Computed values

Q: What does PBEsol give for La3Rh2In3 in #189 (remark: without LO-TO splitting)?
A: The highest zone-center phonon is 150 cm-1.

Q: What does r²SCAN give for SrPbNb2O8 in #12 (remark: without LO-TO splitting)?
A: The highest zone-center phonon is 895 cm-1.

Measurements on unstrained SiS2 (bulk chain structure of edge-sharing tetrahedra, Ibam) find a highest zone-centre phonon of 630 cm⁻¹ (Raman).
Q: What does HSE06+D3 give for CdI2-type SiS2 (biaxial ε∥ = +1.5%, (0001) plane) (remark: without LO-TO splitting)?
A: The highest zone-center phonon is 578 cm-1.

Task: estimate the PBEsol result for Hg2ZnSe3 in P3m1 (at 4 GPa) (remark: without LO-TO splitting).
Answer: highest zone-center phonon 234 cm-1

Q: What does PBEsol give for WNi6Zn in P4/mmm (-1% biaxial strain in the (001) plane) (remark: without LO-TO splitting)?
A: The highest zone-center phonon is 289 cm-1.

Q: What does SevenNet-0 (machine-learned potential) give for W3Ta in #25 (remark: without LO-TO splitting)?
A: The highest zone-center phonon is 232 cm-1.

Task: estimate the HSE06 result for TiTaGaC in #164 (biaxial ε∥ = +3%, (0001) plane) (remark: without LO-TO splitting).
Answer: highest zone-center phonon 669 cm-1

Q: What does PBEsol give for BaCa3Zn2 in #99 (remark: without LO-TO splitting)?
A: The highest zone-center phonon is 173 cm-1.

Q: What does PBEsol give for AlIn3P2AsSb in #1 (uniaxial strain ε = +2% along [010]) (remark: without LO-TO splitting)?
A: The highest zone-center phonon is 400 cm-1.

Task: estimate the SOGGA result for RuPdAs in #216 (remark: without LO-TO splitting).
Answer: highest zone-center phonon 254 cm-1

Q: What does r²SCAN give for CsScO2 in #129 (remark: without LO-TO splitting)?
A: The highest zone-center phonon is 767 cm-1.

Task: estimate the HSE06 result for TaPd in P4/mmm (remark: without LO-TO splitting).
Answer: highest zone-center phonon 178 cm-1